When LiLaS₂ (R3̄m, no. 166) is calculated with QSGW with the vertex, the band gap by QSGW with the vertex is 3.49 eV and the least direct gap by QSGW with the vertex is 4.21 eV.
We ran QSGW with the vertex on GeF₂ (germanium difluoride) (P2₁2₁2₁, no. 19) and found that its band gap by QSGW with the vertex is 7.65 eV and its least direct gap by QSGW with the vertex is 8.11 eV.
When zinc-blende InSb (F-43m) is calculated with QSGW with the vertex, the band gap by QSGW with the vertex is 0.29 eV and the least direct gap by QSGW with the vertex is 0.29 eV. When it is measured, the band gap is 0.24 eV (zinc blende) and the band gap is 0.16 eV.
We ran QSGW with the vertex on NaSbTe₂ (P6₃/mmc, no. 194) and found that its band gap by QSGW with the vertex is 0.94 eV and its least direct gap by QSGW with the vertex is 1.24 eV. As measured, NaSbTe2 (alloy, Fm-3m) has a band gap of 0.47 eV.